Computed values

PET-OMat-S (machine-learned potential) predicts that CuMnV2Te7 (space group C2) (remark: doubtful: it relaxed to a cell whose proportions differ from the given one's by over 8%) has a frequency of the lowest Γ-point optical mode (negative values denote imaginary frequencies) of 27.74 cm^-1.
PBE+D3 predicts that B₂NP (space group #8) (ε_[001] = +2.4%, uniaxial) has a cell volume per atom of 9.9 Å3/atom.
PBE+D3(BJ) predicts that TiZrS₂Se₂ (space group #6) (+2.4% (100) biaxial strain, out-of-plane dimension fixed) (remark: doubtful: the gap is so narrow that the bands may be crossed or inverted) has a calculated direct gap E_g,dir of 0.260 eV.
PBE+D3(BJ) gives W2Mo2SeS7 (space group Cm) a cell volume per atom of 17.6 Å3/atom.
RPBE predicts that BaSrTi2S6 (space group P-6m2) (remark: doubtful: it includes the strain energy of another functional's geometry) has a ΔE_f of -1.69 eV per atom.
rev-vdW-DF2 gives PtSn₄Te₁₀ (space group #164) (at a pressure of 8 GPa) a cell volume per atom of 26.5 Å3/atom.
vdW-DF2 predicts that CuSbCl₄ (space group #10) has a ΔE_f of -1.05 eV per atom.
r²SCAN+rVV10 gives 2H-tungsten(IV) selenide (space group #194) a cell volume per atom of 20.7 Å3/atom. In the lab, it shows a volume of 20.15 Å³/atom (diffraction).
PBEsol gives spinel Ni₂MnO₄ (remark: not the ground state; doubtful) a net magnetization of 0.77 μB per atom.
PBE0 predicts that BaCO3 (space group C2/m) has a calculated bandgap of 6.97 eV.
PBE predicts that β-Ni3Sb (space group Fm-3m) has a frequency of the lowest Γ-point optical mode (negative values denote imaginary frequencies) of 156.5 cm^-1.
PBEsol gives nickel monosilicide (NiSi) (space group #194) a ΔE_f of -0.49 eV per atom. Measurements on NiSi (Pnma) find a formation enthalpy of -86.3 kJ/mol, or -0.447 eV/atom.
LDA predicts that AlGa₂InO₆ (space group #146) has a calculated bandgap of 2.64 eV.
SevenNet-l3i5 (machine-learned potential) gives Ti₂SrSnO₆ (space group #99) (remark: doubtful: it relaxed to a cell whose proportions differ from the given one's by over 8%; without LO-TO splitting) a highest Γ-point phonon frequency of 838 cm^-1.
PW91 predicts that Al₃ScN₄ (space group #221) (at a pressure of 4 GPa) (remark: without LO-TO splitting) has a highest Γ-point phonon frequency of 710 cm^-1.
r²SCAN+D3(BJ)-ATM predicts that hexagonal La2O3 (space group P-3m1) (+1% uniaxial strain along [1-100]) (remark: doubtful) has a directionally averaged hole effective mass (harmonic mean) of 1.549 mₑ.
PBEsol predicts that Sr2HfTiO6 (space group I4/m) (+3% biaxial strain in the (001) plane) has a lattice parameter along the a axis of 5.768 Å, a unit-cell edge length c of 7.912 Å, a volumetric mass density of 6.277 g/cc, a mean nearest-neighbour distance of 2.118 Å, a shortest center-to-vertex distance in the O coordination polyhedron of 1.919 Å and a first-shell O bond distance (max.) of 2.096 Å.
GW (G₀W₀@PBE) predicts that sodium sulfhydrate (NaHS) (space group #11) (+5.4% [001]/[010] shear strain) has a calculated direct gap E_g,dir of 5.246 eV.
PET-OMAD-S (machine-learned potential) gives tetragonal tungstia (space group #129) a bulk modulus of 173 GPa. Experimentally, WO3 (P21/c) has a bulk modulus of 27 GPa.
PBEsol predicts that ZrHfPbBaO₆ (space group #47) has a calculated bandgap of 3.40 eV.
HSE06 gives SnSiO4 (space group P-6m2) (on the lattice of TiSiO4) a calculated bandgap of 5.31 eV.
PBEsol predicts that a 2D sheet of MoSSe (uniaxial strain ε_yy = +0.75%, y in-plane and ⊥ shortest lattice vector) (remark: doubtful) has a directionally averaged hole effective mass (harmonic mean) of 0.653 mₑ.
rigid-ion Morse (force field) predicts that BaCaTi2O6 (space group P4/mmm) (+1% uniaxial strain along [110], other dimensions held) has an E_strained − E_unstrained of 1.187 meV per atom and a uniaxial normal stress (compression negative) of 3.106 GPa.
PBEsol predicts that HfZr2TiSe8 (space group P-4m2) (remark: doubtful: it includes the strain energy of another functional's geometry) has a ΔE_f of -0.98 eV per atom.